At the r2SCAN+rVV10 level, HgNiF6 (R-3) shows a bulk modulus of 49 GPa.

According to DFT-r2SCAN, the Mg27Cd8SnTe36 (111) surface (Pm) (remark: may be polar) has a surface energy of 0.5 J/m².

At the r2SCAN+rVV10 level, Sc2AlSb3O12 (P21/c) shows a density-of-states mass of the electrons of 0.44 mₑ, a density-of-states mass of the holes of 1.84 mₑ, an electrons' least distance to the next band, among the states near their edge of 0.63 eV, an electron mass in the lightest direction of 0.39 mₑ, an electron mass in the heaviest direction of 0.53 mₑ and a distance from the electrons' edge to the other spin's of 0.00 eV.

At the DFT-r2SCAN level, CaHf2N2 (R-3m) shows a net moment of 0.0 μB per atom.

According to a calculation of Ce³⁺'s light (PBEsol ΔSCF and a learned potential's force constants), Ca3Gd9Al13Si7O44N4 (C2) has a width of each of Ce³⁺'s two emission bands at 300 K of 265 meV.

At the DFT-r2SCAN level, SrSc2Hf2Sb2S (I4/mmm) shows a shear modulus of 42 GPa and a Young's modulus of 106 GPa.

At the DFT-HSE06 level, CsLa3P2Se2 (R-3m) shows a net moment of 0.0 μB per atom.

At the DFT-r2SCAN level, MgB2C2 (P-3m1) shows a volume of 7 Å³ per atom.

According to DFT-r2SCAN, the HfTi2N3 (10-18) surface (P63/mmc) has a surface energy of 2.1 J/m².

According to DFT-r2SCAN, W26C27 (Amm2) has an energy of formation of -0.1 eV per atom.

At the DFT-HSE06 level, Ba2MgTeS2 (Pnma) shows a calculated band gap of 2.5 eV.

According to HSEsol, Cs4CuInGe2S8 (C2) has a calculated least direct gap of 3.45 eV, a calculated band gap with spin-orbit coupling of 3.35 eV, a density of 3.80 g/cm³ and an energy above competing phases of 76 meV/atom.